Crystal & Space group & System & Functional & Remark & Result & experiment \\
\hline
Ca3AgMg2 & P4/mmm & - & DFT-PBEsol & - & bulk resistivity at room temperature 13.4 μΩ·cm & - \\
H4PbNCl3 & R3, rhombohedral & - & DFT-PBEsol & without LO-TO splitting & highest Γ-point phonon frequency 3291 1/cm & - \\
Cu2SiS3 & Imm2, orthorhombic & - & MS0 & - & cell volume per atom 17.4 A^3/atom & - \\
Zn2PdY3 & P-3m1, trigonal & - & HSE12s & - & average DOS within approximately ±0.2 eV of the Fermi level 0.485 states/eV per atom & - \\
Lu5Y3O4 & C2, monoclinic & - & DFT-PBEsol & - & formation energy from the elements -1.92 eV atom⁻¹ & - \\
Ag2SrBaPAs & Imm2, orthorhombic & - & PET-OMat-S (machine-learned potential) & - & bulk modulus 49 GPa & - \\
MnCa2O3 & Immm, orthorhombic & - & BEEF-vdW & - & cell volume per atom 13.2 A^3/atom & - \\
Mo3B4 & Immm, orthorhombic & - & vdW-DF & - & cell volume per atom 10.0 A^3/atom & - \\
Sc2B3N5 & Imm2 & - & hybrid DFT (HSE06) & - & computed electronic band gap 0.56 eV & - \\
Al2CO & P-4m2, tetragonal & - & r2SCAN+rVV10 & - & electron effective mass 0.28 m₀ & - \\
HfCuAl & P4/nmm & - & DFT (r2SCAN) & - & formation energy from the elements -0.29 eV atom⁻¹ & - \\
In5P4Sb & Imm2 & -3.6% biaxial strain in the (100) plane & HISS+SOC & - & cell volume per atom 25.5 A^3/atom & - \\
ZnSr2O3 & Immm, orthorhombic & - & DFT (r2SCAN) & - & computed lowest direct band-gap energy E_dir 2.957 eV & - \\
AlV2 & I4/mmm, tetragonal & - & DFT-PBEsol & without LO-TO splitting & highest Γ-point phonon frequency 354 1/cm & - \\
Pb2ZnS3 & Immm, orthorhombic & - & DFT (r2SCAN) & - & electron effective mass 0.25 m₀ & - \\
Co2N & Pnnm, orthorhombic & - & HSEsol & - & cell volume per atom 8.5 A^3/atom & volume = 9.52 Å³/atom (diffraction) \\